DFT results

Compound  Symmetry  System  Functional  Remark  Result  lab value
AlGaBiInSb4(100) surface  I-4  15.9 Å film  r²SCAN  doubtful: the cell's symmetry or starting geometry may have kept it from a lower structure  ionisation energy 4.63 eV  -
LuOs2  P63/mmc  -  MS2  -  calculated band gap 0.00 eV  band gap 0 eV (a metal, no gap)
FeTaP(010) surface  Pnma  7.1 Å film  GGA-PBEsol  doubtful: it includes the strain energy of another functional's geometry  surface formation energy 3.25 J/m²  -
wurtzite magnesium telluride  P63mc  In_Mg defect, 1 in 18  HSE  -  calculated largest energy gap near the Fermi level 1.641 eV; calculated E_LUMO − E_HOMO 0.267 eV; largest local magnetic moment (spin contribution) 0.246 μB  undoped MgTe (β, wurtzite, P63mc): band gap 3.49 eV (direct)
chromium monosilicide(001) surface  P213  4.6 Å film  GGA-PBE  -  E_vac − E_F 4.61 eV  CrSi (P213): work function 3.47 eV (298 K)
BiSbTe3  R3m  -  PET-MAD-S 1.6+D3(BJ) (machine-learned potential)  -  volume per atom 33.9 Å³ per atom  -
defect chalcopyrite zinc aluminum selenide  -  -  r²SCAN  doubtful  m_h* (harmonic average over directions) 0.467 m0  -
cubic magnesium germanide(111) surface  -  14.8 Å film  LDA  doubtful: it includes the strain energy of another functional's geometry  surface formation energy 0.67 J/m²  -
gallium(III) sulfide  R-3c  -  PET-OMat-S (machine-learned potential)  -  modulus of rigidity (Hill average) 22.80 GPa; isotropic Young's modulus in the Voigt–Reuss–Hill (VRH) scheme 62.63 GPa; C11 135.3 GPa; C12 74.86 GPa; C13 47.45 GPa; C33 136.2 GPa  -
L10 GaMn  -  -  GGA-PBE  -  volume per atom 13.5 Å³ per atom  -
ZnPd2La  P63/mmc  C_i^0 defect, 32-atom cell  GGA-PBE  -  density of electronic states g(E) within roughly 0.4 eV on either side of the Fermi level 0.439 states/eV per atom  -
Cu2Au3Pd2Si3  P2/m  -  GGA-PBEsol  -  Cu–neighbour distance averaged over the 10 closest atoms 2.648 angstrom  -
niobium pentoxide(010) surface  Pmmn  6.4 Å film  HSE06@PBE  -  ionisation energy 6.96 eV  Nb2O5 (phase not stated): ionisation energy 7.79 eV
YAlO3  R-3c  -  GGA-PBEsol  -  ε_s 56.5  YAlO3 (orthorhombic, Pnma): static permittivity 16 (at 1 MHz)
wurtzite boron phosphide(11-20) surface  P63mc  11.2 Å film  PET-OMat-S (machine-learned potential)  -  surface formation energy 1.70 J/m²  -
SnBeAs2(11-20) surface  R3m  7.9 Å film  PET-OMat-S (machine-learned potential)  -  surface formation energy 0.58 J/m²  -